DFT results

## ordered FeGe₀.₂₅Si₀.₇₅ in R3, No. 146, +1% biaxial strain parallel to (0001)
DFT-PBE results
lattice constant a: 6.431 Å
lattice constant c: 7.822 Å
density: 6.761 g/cm³
mean distance to the nearest neighbour: 2.310 Å
shortest distance from Si to its first shell of neighbours: 2.303 Å
longest distance from Si to its first shell of neighbours: 2.827 Å

## ScTaPt₂Ga₂ in Pmc2₁, No. 26
DFT-r2SCAN results
lattice constant a: 4.064 Å
lattice constant b: 7.646 Å
lattice constant c: 6.333 Å
density: 12.75 g/cm³
mean distance to the nearest neighbour: 2.591 Å

## LaNi2P2 in I4/mmm, +2% uniaxial strain along [110]
DFT-PBE results
lattice constant a: 4.040 Å
lattice constant c: 9.575 Å
density: 6.766 g/cm³
mean distance to the nearest neighbour: 2.473 Å
shortest distance from La to its first shell of neighbours: 3.087 Å
longest distance from La to its first shell of neighbours: 3.152 Å
observed: unstrained LaNi2P2 (I4/mmm): a = 4.007, c = 9.632 Å (295 K, X-ray diffraction)

## PbCd₄Se₅ in Imm2, No. 44, +0.75% biaxial strain parallel to (010)
DFT-PBE results
lattice constant a: 4.459 Å
lattice constant b: 22.62 Å
lattice constant c: 6.342 Å
density: 5.459 g/cm³
mean distance to the nearest neighbour: 2.717 Å
shortest distance from Se to its first shell of neighbours: 2.685 Å

## NbMoRu₆ in P4/mmm, No. 123, +1% biaxial strain parallel to (001)
DFT-r2SCAN results
lattice constant a: 3.892 Å
lattice constant c: 7.631 Å
density: 11.43 g/cm³
mean distance to the nearest neighbour: 2.707 Å
shortest distance from Ru to its first shell of neighbours: 2.692 Å
longest distance from Ru to its first shell of neighbours: 2.758 Å

## L12 PtNi₃ in Pm3̄m, No. 221, P = 6 GPa
DFT-PBE results
lattice constant a: 3.621 Å
density: 12.98 g/cm³
mean distance to the nearest neighbour: 2.561 Å
shortest distance from Pt to its first shell of neighbours: 2.561 Å
longest distance from Pt to its first shell of neighbours: 2.561 Å
change in volume: -2.690 %
observed: PtNi3 (cP4, Pm-3m) at ambient pressure: a = 3.67 Å

## Sc₂InAl₃N₆ in Cm, No. 8, -3% biaxial strain parallel to (001)
DFT-r2SCAN results
lattice constant a: 9.800 Å
lattice constant b: 2.955 Å
lattice constant c: 9.106 Å
density: 5.152 g/cm³
mean distance to the nearest neighbour: 2.035 Å
shortest distance from N to its first shell of neighbours: 1.983 Å

## Cr₃SiO₈ in Pmmm, No. 47, ε_[001] = +2.4%, uniaxial
DFT-PBE results
lattice constant a: 2.831 Å
lattice constant b: 6.243 Å
lattice constant c: 6.415 Å
density: 4.571 g/cm³
mean distance to the nearest neighbour: 1.868 Å
shortest distance from O to its first shell of neighbours: 1.837 Å

## Sr₃Ir₂MnO₉ in P6₃mc, No. 186
PBE+U results
lattice constant a: 5.699 Å
lattice constant c: 14.13 Å

## CaZn2Cu3 in Cmmm, +1.5% uniaxial strain along [100]
DFT-r2SCAN results
lattice constant a: 5.302 Å
lattice constant b: 8.799 Å
lattice constant c: 4.061 Å
density: 6.336 g/cm³
mean distance to the nearest neighbour: 2.585 Å
shortest distance from Ca to its first shell of neighbours: 2.976 Å

## ordered Ge₀.₅Si₀.₅S₂ in I4̄, No. 82, ε_[001] = +1.5%, uniaxial
DFT-PBE results
lattice constant a: 5.674 Å
lattice constant c: 9.038 Å
density: 2.613 g/cm³
mean distance to the nearest neighbour: 2.171 Å
shortest distance from Si to its first shell of neighbours: 2.152 Å
longest distance from Si to its first shell of neighbours: 2.152 Å

## WSeTe, sheet, uniaxially strained in-plane by -1%, normal to a shortest lattice vector
DFT-PBEsol results
lattice constant a: 3.382 Å
lattice constant b: 5.765 Å
mean distance to the nearest neighbour: 2.577 Å
height between the outermost atoms: 3.776 Å
shortest distance from W to its first shell of neighbours: 2.516 Å
longest distance from W to its first shell of neighbours: 2.709 Å

## ordered Ga₀.₅Al₁.₅O₃ in Cm, No. 8
DFT-PBEsol results
lattice constant a: 11.95 Å
lattice constant b: 2.960 Å
lattice constant c: 5.682 Å
density: 4.195 g/cm³
mean distance to the nearest neighbour: 1.801 Å
β of the conventional cell: 103.8 °

## ordered Al₀.₅In₀.₅Sb in P4̄m2, No. 115, ε_[001] = +0.75%, uniaxial
DFT (LDA) results
lattice constant a: 4.440 Å
lattice constant c: 6.326 Å
density: 5.131 g/cm³
mean distance to the nearest neighbour: 2.699 Å
shortest distance from Al to its first shell of neighbours: 2.671 Å
longest distance from Al to its first shell of neighbours: 2.671 Å

## ordered Sc₀.₅Al₀.₅N in Cm, No. 8
DFT-r2SCAN results
lattice constant a: 17.54 Å
lattice constant b: 3.315 Å
lattice constant c: 5.055 Å
density: 3.387 g/cm³
mean distance to the nearest neighbour: 1.934 Å
β of the conventional cell: 90.12 °

## ordered MoSe₁.₅Te₀.₅ in Pmm2, No. 25, -1.5% biaxial strain parallel to (010)
PBE+D3(BJ) results
lattice constant a: 3.283 Å
lattice constant b: 13.14 Å
lattice constant c: 5.676 Å
density: 7.547 g/cm³
mean distance to the nearest neighbour: 2.551 Å
shortest distance from Se to its first shell of neighbours: 2.516 Å

## KBiRu2O6 in P4/mmm
DFT-r2SCAN results
lattice constant a: 4.004 Å
lattice constant c: 7.532 Å
density: 7.511 g/cm³
mean distance to the nearest neighbour: 2.097 Å

## TaW₃C₂ in P6₃/mmc, No. 194, -2.25% biaxial strain parallel to (101̄0)
DFT-PBEsol results
lattice constant a: 3.045 Å
lattice constant c: 19.13 Å
density: 16.77 g/cm³
mean distance to the nearest neighbour: 2.216 Å
shortest distance from C to its first shell of neighbours: 2.075 Å
longest distance from C to its first shell of neighbours: 2.185 Å

## GeF₂ in Pnma, No. 62, +1.5% biaxial strain parallel to (010)
PBE+D3(BJ) results
lattice constant a: 8.550 Å
lattice constant b: 5.322 Å
lattice constant c: 4.426 Å
density: 3.649 g/cm³
mean distance to the nearest neighbour: 1.901 Å
shortest distance from Ge to its first shell of neighbours: 1.852 Å
observed: unstrained GeF2 (orthorhombic, P212121): density 3.64 g/cm³ (298 K)

## ordered Hf₀.₇₅Zr₀.₂₅O₂ in Pmm2, No. 25, +0.75% biaxial strain parallel to (100)
DFT-PBEsol results
lattice constant a: 3.540 Å
lattice constant b: 7.174 Å
lattice constant c: 5.181 Å
density: 9.524 g/cm³
mean distance to the nearest neighbour: 2.058 Å
shortest distance from Zr to its first shell of neighbours: 2.064 Å

## Hf2ZrTiO8 in P-4m2, +0.8% biaxial strain in the (001) plane
DFT (LDA) results
lattice constant a: 3.936 Å
lattice constant c: 10.13 Å
density: 6.601 g/cm³
mean distance to the nearest neighbour: 2.003 Å
shortest distance from Zr to its first shell of neighbours: 2.042 Å
strain normal to the (001) plane: -1.020 %

## Pd₃HgCd₃Sn in Pm, No. 6, +2% biaxial strain parallel to (100)
DFT-PBE results
lattice constant a: 5.704 Å
lattice constant b: 4.584 Å
lattice constant c: 6.193 Å
density: 10.33 g/cm³
mean distance to the nearest neighbour: 2.810 Å
shortest distance from Pd to its first shell of neighbours: 2.810 Å

## CoAg in R3̄m, No. 166, P = 3 GPa
DFT-PBE results
lattice constant a: 2.698 Å
lattice constant c: 13.55 Å
density: 9.725 g/cm³
mean distance to the nearest neighbour: 2.698 Å
shortest distance from Ag to its first shell of neighbours: 2.698 Å
longest distance from Ag to its first shell of neighbours: 2.744 Å

## MgSn₃O₄ in I4mm, No. 107
rev-vdW-DF2 results
lattice constant a: 5.451 Å
lattice constant c: 9.441 Å
density: 5.262 g/cm³
mean distance to the nearest neighbour: 2.091 Å